Calculated properties

Q: What does HSE06 give for a (0001) film of Sc4Co2Au (about 14 Å thick (on the ordered crystal's own axes))?
A: The density of states N(E) averaged over approximately EF ± 0.2 eV is 0.449 states/eV per atom.

Q: What does EV93 give for gallium orthotantalate (No. 33)?
A: The theoretical energy band gap is 3.52 eV.
Experimentally, GaTaO4 (P2/c) has a band gap of 4.61 eV (powder, diffuse reflectance).

Q: What does r2SCAN give for Co11Ir3 (No. 187)?
A: The density of states N(E) averaged over approximately EF ± 0.4 eV is 0.916 states/eV per atom, the DOS spin polarization near EF is -46.37 % and the largest local spin magnetic moment μ_spin is 2.000 μB.

Task: estimate the r2SCAN result for the (001) facet of Rh4Ir5 (No. 71) (5.7 Å thin film).
Answer: density of states N(E) averaged over approximately EF ± 0.2 eV 1.389 states/eV per atom

Q: What does SevenNet-0 (machine-learned potential) give for Zr3B4 (No. 71)?
A: The bulk modulus B0 is 179 GPa.

Task: estimate the optB86b-vdW result for hafnium-site zirconium (ZrHf) (9-fold site) in Ni2Hf3Ge3 (No. 63) (8.33% Zr doping).
Answer: density of states N(E) averaged over approximately EF ± 0.4 eV 0.535 states/eV per atom

Task: estimate the HSE06 result for the (0001) facet of GaAg2Ca4 (No. 166) (8.3 Å thin film).
Answer: theoretical energy band gap 0.00 eV

Q: What does PBEsol give for Cu2MgGeSe4 (No. 121)?
A: The mean atomic volume is 22.3 A^3/atom.

Task: estimate the r²SCAN+rVV10 result for neutral germanium on the nickel site (GeNi) (12-fold site) in Ni3BaGe2 (No. 194) (36-atom supercell).
Answer: density of states N(E) averaged over approximately EF ± 0.4 eV 0.586 states/eV per atom

Q: What does BEEF-vdW give for Sn2SrTe3 (No. 71)?
A: The hole effective mass (harmonic mean over directions) is 0.150 mₑ.

Q: What does HSE06 give for the (110) facet of NiMoTi2 (No. 123) (8.7 Å thin film)?
A: The density of states N(E) averaged over approximately EF ± 0.2 eV is 0.584 states/eV per atom.

Task: estimate the r2SCAN result for Sr3Ba3S2Te2Se2 (No. 10).
Answer: formation enthalpy -2.23 eV per atom

Q: What does r2SCAN give for a neutral scandium monovacancy (VSc) in BiZn2ScO6 (No. 146) (40-atom supercell)?
A: The average nearest-neighbor outward relaxation at the defect site is 0.140 angstrom and the largest host-atom relaxation distance is 0.412 angstrom.

Task: estimate the HISS result for the (0001) facet of IrRu3 (No. 194) (8.6 Å thin film).
Answer: density of states N(E) averaged over approximately EF ± 0.2 eV 0.678 states/eV per atom

Q: What does r2SCAN give for niobium(III) nitride (No. 189)?
A: The length of lattice vector a is 5.225 angstrom and the c lattice constant is 2.909 angstrom.

Task: estimate the sX-LDA result for CuMgKSe2 (No. 13).
Answer: theoretical energy band gap 3.05 eV

Q: What does HISS give for the (100) facet of CuRu4Nb3 (No. 139) (4.4 Å thin film) (remark: doubtful: it includes the strain energy of another functional's geometry)?
A: The surface energy per unit area is 2.73 J/m^2.

Task: estimate the r²SCAN+rVV10 result for the (11-20) facet of SnMn2F6 (No. 162) (11.1 Å thin film).
Answer: valence band maximum below the vacuum level 5.44 eV

Task: estimate the r2SCAN result for a neutral H interstitial in Mg14ZnGa (P-6m2) (48-atom cell).
Answer: largest host-atom relaxation distance 0.044 angstrom

Task: estimate the HSE06 result for zinc-site cadmium (CdZn) in Ga3InZn (No. 1) (1 of 5 replaced).
Answer: density of states N(E) averaged over approximately EF ± 0.4 eV 0.314 states/eV per atom

Task: estimate the LDA result for Al7La3Mg2 (No. 166).
Answer: density of states N(E) averaged over approximately EF ± 0.4 eV 0.402 states/eV per atom

Q: What does HSE06 give for MoKCs2Cl6 (No. 225)?
A: The mean atomic volume is 32.5 A^3/atom.

Q: What does PBEsol give for the (11-20) facet of Ba2PI (No. 166) (9.4 Å thin film)?
A: The valence band maximum below the vacuum level is 3.06 eV.

Q: What does LDA give for a neutral native barium interstitial (Ba_i) in ordered BaMg0.5Zn1.5Ga2 (No. 115) (30 atoms per supercell, pure elements as reference) (remark: doubtful: it includes the strain energy of another functional's geometry)?
A: The ΔEf is 1.89 eV.

Q: What does HSE06 give for cobalt-site manganese (MnCo) in Pt7Co (No. 225) (1 of 4 replaced) (remark: doubtful: it includes the strain energy of another functional's geometry)?
A: The substitutional energy is -0.75 eV.

Task: estimate the PBEsol result for In2S2Se (I41md).
Answer: theoretical widest gap in the density of states around EF 1.658 eV and theoretical highest occupied to lowest unoccupied eigenvalue gap 1.658 eV

Q: What does PBEsol give for molybdenum-site manganese (MnMo) in Chevrel-phase Mo3Te4 (1 of 12 replaced)?
A: The substitutional energy is 0.09 eV.

Q: What does r2SCAN give for the (101) facet of Zn4Ni5Ir (No. 123) (7.8 Å thin film)?
A: The density of states N(E) averaged over approximately EF ± 0.2 eV is 0.753 states/eV per atom.

Q: What does WC give for a sheet of GeSe (R-3m) (1 layer) (remark: doubtful)?
A: The valence band maximum below the vacuum level is 5.70 eV.
Measurements on GeSe (orthorhombic (GeS-type, Pnma)) find an ionisation energy of 5.47 eV (photoemission).

Q: What does HSE06 give for a neutral Cu-on-Pt antisite in Pt2CuGa (P4/mmm) (32-atom cell, from the pure elements) (remark: doubtful: it includes the strain energy of another functional's geometry)?
A: The ΔEf is 0.75 eV.

Task: estimate the r²SCAN+rVV10 result for the (10-10) facet of PdCoSb2 (No. 164) (10.3 Å thin film).
Answer: surface energy per unit area 1.15 J/m^2

Q: What does HSE06 give for a (100)-oriented slab of chromium monoboride (~9 Å thick)?
A: The electron work function is 4.32 eV.